Calculated properties

Calculations on MgScAlTe4 (space group I-4) (-0.5% uniaxial strain along [110]) with hybrid DFT (HSE06) yield a lattice constant c of 12.65 Å, a density of 4.149 g/cm³, a mean distance to the nearest neighbour of 2.679 Å, a shortest distance from Sc to its first shell of neighbours of 2.799 Å, a longest distance from Sc to its first shell of neighbours of 2.801 Å and a mean transverse strain of 0.140 %.

Calculations on C28H16N2 (space group C2/c) with HSE06+D3 (remark: doubtful: two programs disagree under rVV10) yield a lattice constant c of 7.366 Å. As measured, it has a = 11.053, b = 23.965, c = 7.263 Å (190 K, on the paper's own axes).

Calculations on Pd2Sn3 (space group P63/mmc) ((10-10) plane strained biaxially by -1.5%) with DFT (r2SCAN) yield a lattice constant c of 12.93 Å, a density of 8.890 g/cm³, a mean distance to the nearest neighbour of 2.722 Å, a shortest distance from Sn to its first shell of neighbours of 2.688 Å, a longest distance from Sn to its first shell of neighbours of 3.496 Å and a strain normal to the (10-10) plane of 1.809 %.

With hybrid DFT (HSE06), we obtain for CaNiF6 (space group R-3) ((11-20) plane strained biaxially by +3.6%) a lattice constant c of 14.48 Å, a density of 3.050 g/cm³, a mean distance to the nearest neighbour of 1.837 Å, a shortest distance from Ca to its first shell of neighbours of 2.290 Å, a longest distance from Ca to its first shell of neighbours of 2.324 Å and a strain normal to the (11-20) plane of -1.006 %.

Calculations on NbMo2Se4Te2 (space group P-6m2) (+1.6% uniaxial strain along [11-20]) with r2SCAN+D3(BJ) (remark: doubtful) yield a lattice constant c of 20.89 Å.

With hybrid DFT (HSE06), we obtain for tetragonal zircon BiVO4 (space group I41/amd) (-0.8% biaxial strain in the (100) plane) a lattice constant c of 6.368 Å, a density of 6.335 g/cm³, a mean distance to the nearest neighbour of 1.813 Å, a shortest distance from V to its first shell of neighbours of 1.701 Å, a longest distance from V to its first shell of neighbours of 1.702 Å and a strain normal to the (100) plane of 0.571 %. In the lab, unstrained BiVO4 (I41/amd) shows a = 7.305, c = 6.463 Å (300 K, synchrotron powder XRD). In the lab, unstrained BiVO4 (dreyerite, I41/amd) shows a density of 6.25 g/cm³ (X-ray).

Calculations on Ca2PbBiO6 (space group R3) ((10-10) plane strained biaxially by -1%) with DFT (r2SCAN) yield a lattice constant c of 14.88 Å, a density of 6.775 g/cm³, a mean distance to the nearest neighbour of 2.197 Å, a shortest distance from Pb to its first shell of neighbours of 2.159 Å, a longest distance from Pb to its first shell of neighbours of 2.275 Å and a strain normal to the (10-10) plane of 0.926 %.

With r2SCAN+D3(BJ), we obtain for Pt5SSe8Te (space group P3m1) (remark: doubtful) a lattice constant c of 26.00 Å.

With DFT (r2SCAN), we obtain for HfWN2 (space group P-6) ((10-10) plane strained biaxially by -0.8%) a lattice constant c of 5.780 Å, a density of 14.23 g/cm³, a mean distance to the nearest neighbour of 2.085 Å, a shortest distance from Hf to its first shell of neighbours of 2.093 Å, a longest distance from Hf to its first shell of neighbours of 2.207 Å and a strain normal to the (10-10) plane of 0.592 %.

Calculations on Rb2TeO2F4 (space group I4/m) (uniaxial strain ∥ [100]: -2.25%) with hybrid DFT (HSE06) (remark: doubtful: two programs disagree under PBEsol) yield a lattice constant c of 10.06 Å, a shortest distance from Te to its first shell of neighbours of 1.801 Å and a longest distance from Te to its first shell of neighbours of 1.934 Å.

With DFT-PBEsol, we obtain for CoMn (space group P3m1) ((10-10) plane strained biaxially by +1.2%) a lattice constant c of 7.977 Å, a density of 9.136 g/cm³, a mean distance to the nearest neighbour of 2.420 Å, a shortest distance from Mn to its first shell of neighbours of 2.405 Å, a longest distance from Mn to its first shell of neighbours of 2.473 Å and a strain normal to the (10-10) plane of -0.827 %.

With DFT (r2SCAN), we obtain for Ba2Pd4Zn3Ga (space group P-4m2) (remark: doubtful) a lattice constant c of 10.33 Å.

Calculations on PdPt2Sb2 (space group R-3m) (uniaxial strain ∥ [11-20]: +1%) with DFT (r2SCAN) yield a lattice constant c of 21.26 Å, a density of 12.31 g/cm³, a mean distance to the nearest neighbour of 2.654 Å, a shortest distance from Sb to its first shell of neighbours of 2.621 Å, a longest distance from Sb to its first shell of neighbours of 2.818 Å and a mean transverse strain of -0.417 %.

Calculations on ZnS (space group P3m1) (-2% biaxial strain in the (10-10) plane) with DFT (r2SCAN) yield a lattice constant c of 30.49 Å, a density of 4.239 g/cm³, a mean distance to the nearest neighbour of 2.308 Å, a shortest distance from S to its first shell of neighbours of 2.303 Å, a longest distance from S to its first shell of neighbours of 2.329 Å and a strain normal to the (10-10) plane of 1.641 %. Measurements on unstrained ZnS (wurtzite, P63mc) find a density of 4.1 g/cm³ (synthetic).

With DFT (r2SCAN), we obtain for BeCd3Se2Te2 (space group Pmm2) (remark: doubtful: two programs disagree under PBEsol) a lattice constant c of 12.49 Å.

With r2SCAN+D3(BJ), we obtain for NbS2 (space group R-3m) (-3% uniaxial strain along [11-20]) a lattice constant c of 18.21 Å, a density of 4.467 g/cm³, a mean distance to the nearest neighbour of 2.462 Å, a shortest distance from S to its first shell of neighbours of 2.462 Å, a longest distance from S to its first shell of neighbours of 2.475 Å and a mean transverse strain of 0.620 %. In the lab, unstrained NbS2 (rhombohedral, R3m) shows a density of 4.4 g/cm³ (298 K).

Calculations on CaNi3Si2 (space group P6/mmm) ((10-10) plane strained biaxially by +1%) with DFT (r2SCAN) yield a lattice constant c of 3.607 Å, a density of 5.393 g/cm³, a mean distance to the nearest neighbour of 2.443 Å, a shortest distance from Ni to its first shell of neighbours of 2.329 Å, a longest distance from Ni to its first shell of neighbours of 2.615 Å and a strain normal to the (10-10) plane of -0.834 %.

Calculations on CaAg2Si2 (space group I4/mmm) ((100) plane strained biaxially by -2.4%) with DFT (r2SCAN) yield a lattice constant c of 10.29 Å, a density of 5.616 g/cm³, a mean distance to the nearest neighbour of 2.560 Å, a shortest distance from Ag to its first shell of neighbours of 2.548 Å, a longest distance from Ag to its first shell of neighbours of 2.583 Å and a strain normal to the (100) plane of 1.713 %.

With DFT (r2SCAN), we obtain for Ta2TiSiC4 (space group P3m1) ((10-10) plane strained biaxially by +1%) a lattice constant c of 10.88 Å, a density of 7.748 g/cm³, a mean distance to the nearest neighbour of 2.001 Å, a shortest distance from Si to its first shell of neighbours of 1.911 Å, a longest distance from Si to its first shell of neighbours of 1.992 Å and a strain normal to the (10-10) plane of -0.926 %.

With hybrid DFT (HSE06), we obtain for chalcopyrite CdSnP2 (space group I-42d) (+2% biaxial strain in the (100) plane) a lattice constant c of 11.81 Å, a density of 4.693 g/cm³, a mean distance to the nearest neighbour of 2.547 Å, a shortest distance from P to its first shell of neighbours of 2.528 Å, a longest distance from P to its first shell of neighbours of 2.599 Å and a strain normal to the (100) plane of -2.190 %. When unstrained CdSnP2 (I-42d) is measured, a = 5.9, c = 11.52 Å. When unstrained CdSnP2 (chalcopyrite, I-42d) is measured, the density is 4.86 g/cm³ (from lattice constants).

Calculations on L10 NiFe (space group P4/mmm) (uniaxial strain ∥ [100]: +3%) with DFT-PBEsol (remark: not the ground state) yield a lattice constant c of 3.457 Å, a density of 8.846 g/cm³, a mean distance to the nearest neighbour of 2.459 Å, a shortest distance from Fe to its first shell of neighbours of 2.459 Å, a longest distance from Fe to its first shell of neighbours of 2.529 Å and a mean transverse strain of -0.788 %. Experiment gives unstrained NiFe (tetrataenite, P4/mmm) a = 2.533, c = 3.582 Å (X-ray diffraction) and a density of 8.28 g/cm³.

With HSE06+D3, we obtain for SeO2 (space group Pmc21) ((010) plane strained biaxially by -2%) (remark: doubtful: two programs disagree under rev-vdW-DF2) a lattice constant c of 7.647 Å.

Calculations on C2H6Hg (space group P21/c) with HSE06+D3 (remark: doubtful: two programs disagree under rVV10) yield a lattice constant c of 7.827 Å.

Calculations on CrMoRu6 (space group P-6m2) (uniaxial strain ∥ [11-20]: +1%) with DFT (r2SCAN) yield a lattice constant c of 4.253 Å, a density of 11.52 g/cm³, a mean distance to the nearest neighbour of 2.632 Å, a shortest distance from Mo to its first shell of neighbours of 2.645 Å, a longest distance from Mo to its first shell of neighbours of 2.735 Å and a mean transverse strain of -0.257 %.